compound; symmetry; case; functional; remark; result; experiment
Ti₃Pt₃Sn₂Si; P3m1; -; MS2; -; calculated E_gap 0.9 eV; -
Mg₅S₄Te; I4̄m2; -; TM; -; hole eff. mass (directional harmonic avg.) 0.642 mₑ; -
AuIn; I4₁/amd; -; HISS; -; calculated E_gap 0.0 eV; AuIn (phase not stated): band gap 0 eV (a metal, no gap)
Zr₄RuCu; P4/mmm; -; SevenNet-0 (machine-learned potential); -; frequency of the lowest Γ-point optical mode (negative values denote imaginary frequencies) 33.49 1/cm; -
orthorhombic SiSe₂; -; at 0.5 GPa; HSE06+D3(BJ); -; calculated E_gap 2.6 eV; SiSe2 (phase not stated) at ambient pressure: band gap 2.4 eV
NbNiSi; P63mc; -; DFT (PBEsol); -; "DOS within ~0.2 eV of EF 0.617 states/eV per atom; Hill shear modulus 94.84 GPa; Hill-averaged Young's modulus 245.9 GPa; stiffness matrix element C11 336.2 GPa; stiffness matrix element C12 137.0 GPa; stiffness matrix element C13 149.3 GPa"; -
CsVOBrCl₃; P1; -; DFT (r2SCAN); doubtful; "ε∞ (isotropic average) 3.268; orientationally averaged refractive index in the long-wavelength limit 1.808"; -
FeIr₂Mg₃; P4/mmm; -; MS2; "not the ground state; doubtful: it includes the strain energy of another functional's geometry"; formation energy from the elements 0.0 eV atom⁻¹; -
H₄NiO₂Br₂; C2/m; -; hybrid DFT (HSE06); -; total magnetic moment per atom 0.2 μB/atom; -
LiGaSbH; P3m1; -; DFT (r2SCAN); -; me* 0.27 mₑ; -
YMoGe; P4/nmm; -; DFT (PBEsol); -; "DOS within ~0.2 eV of EF 0.820 states/eV per atom; spin polarization ratio near the Fermi energy -13.65 %; highest spin moment of any atom 0.061 μB"; -
full-Heusler TiRu₂Si; -; -; MS-B86bl; -; atomic volume 13 Å³/atom; -
Sr₂Cu₂CoO₂S₂; I4/mmm; -; optB88-vdW; -; atomic volume 16 Å³/atom; volume 15.68 Å³/atom (diffraction)
TiW₂Ru₅Al₂; P4/mmm; -; r²SCAN+SOC; -; atomic volume 14 Å³/atom; -
CuIn2; Fm-3m; -; LAK; -; atomic volume 22 Å³/atom; -
V5Mo; P4/mmm; -; BLYP; -; DOS within ~0.2 eV of EF 1.586 states/eV per atom; -
Ba₂AuN; R3̄m; -; MS2; doubtful: it includes the strain energy of another functional's geometry; formation energy from the elements -0.5 eV atom⁻¹; -
Sc3InN4; I4/mmm; at 1.5 GPa; PET-OMat-S (machine-learned potential); -; atomic volume 12 Å³/atom; -
RhPt₂Zn; C2/m; -; HSEsol; -; atomic volume 14 Å³/atom; -
GeO₂; Ama2; -; DFT (r2SCAN); -; incompressibility 31 GPa; GeO2 (rutile, P42/mnm): bulk modulus 265 GPa (single crystal, isothermal, K' assumed 4, diamond anvil cell XRD)
RbAgSeTe₂; C2/c; -; WC; doubtful: it includes the strain energy of another functional's geometry; formation energy from the elements -0.3 eV atom⁻¹; -
Ag₃TiF₇; R3m; -2% uniaxial strain along [11-20]; DFT (PBEsol); without LO-TO splitting; ω_max(Γ) 539 1/cm; -
SrMg₂Bi₂; I4/mmm; -; hybrid DFT (HSE06); -; "calculated minimum vertical band gap 0.527 eV; median ħω of optical transitions 3.209 eV"; -
NbNiRhAl3; I4/mmm; -; PET-OMat-S (machine-learned potential); -; atomic volume 14 Å³/atom; -